{"compound": "VMnFeMg", "space_group": "P4_2/mmc, tetragonal", "method": "PET-OMat-S (machine-learned potential)", "total energy with respect to the F-43m-ordered phase [meV atom⁻¹]": 13.58}
{"compound": "defect chalcopyrite CdAl2Se4", "method": "PBEsol", "cell volume per atom [Å3/atom]": 25.3, "experiment": "volume 25.20 Å³/atom (diffraction)"}
{"compound": "Cs3GeSb3", "space_group": "Cm, monoclinic", "method": "HSE06", "calculated min. direct gap [eV]": 0.418}
{"compound": "Ca4Sn2S3O5", "space_group": "Pm, monoclinic", "system": "+0.5% biaxial strain in the (001) plane", "method": "HSE06", "d_max from Ca to its first coordination shell [angstrom]": 2.796, "relative change in the (001) interplanar spacing [%]": -0.370}
{"compound": "CsScSe2", "space_group": "C2/c, monoclinic", "method": "PBEsol", "ε(0)": 8.7}
{"compound": "Mg4PdHg2", "space_group": "R-3m", "method": "PBEsol", "bulk modulus B [GPa]": 60}
{"compound": "InAl5As3P3", "space_group": "P3m1, trigonal", "system": "at 3 GPa", "method": "PBEsol+D3(BJ)", "cell volume per atom [Å3/atom]": 21.1}
{"compound": "Y4AsSb2Se", "space_group": "P2/m, monoclinic", "method": "r2SCAN", "unit-cell edge length a [angstrom]": 7.344, "b-axis length [angstrom]": 4.242, "lattice constant c [angstrom]": 7.362, "theoretical density [g/cm^3]": 5.780, "average nearest-neighbour interatomic distance [angstrom]": 2.965}
{"compound": "Ce2O2Cl5", "space_group": "Cmmm", "method": "r²SCAN+D3(BJ)-ATM", "calculated E_gap [eV]": 0.00}
{"compound": "C6Cl2N2S4", "space_group": "P2_1/c, monoclinic", "system": "+2.4% biaxial strain in the (001) plane, other dimensions held", "method": "r²SCAN+D4", "calculated E_gap [eV]": 0.97}
{"compound": "8H-SiC", "method": "r2SCAN", "cell volume per atom [Å3/atom]": 10.3, "experiment": "volume 10.34 Å³/atom (8-layer polytype, diffraction)"}
{"compound": "Sr8AuN4", "space_group": "R-3m", "method": "LDA", "DOS within ~0.4 eV of E_F [states/eV per atom]": 0.266}
{"compound": "ScAlGe", "space_group": "Cmcm, orthorhombic", "method": "HSE06", "DOS within ~0.2 eV of E_F [states/eV per atom]": 0.250}
{"compound": "Zr2InN MAX phase", "system": "+1% uniaxial strain along [0001]", "method": "HISS", "DOS within ~0.2 eV of E_F [states/eV per atom]": 0.343, "strain energy [meV atom⁻¹]": 1.220, "uniaxial tensile stress (negative in compression) [GPa]": 1.836}
{"compound": "Zr2WTiTe8", "space_group": "C2/m, monoclinic", "system": "-1.5% biaxial strain in the (100) plane", "method": "rev-vdW-DF2", "cell volume per atom [Å3/atom]": 26.9}
{"compound": "PdNi3S4", "space_group": "P-43m, cubic", "method": "HSE06", "remark": "doubtful: it includes the strain energy of another functional's geometry", "ΔE_f [eV atom⁻¹]": -0.07}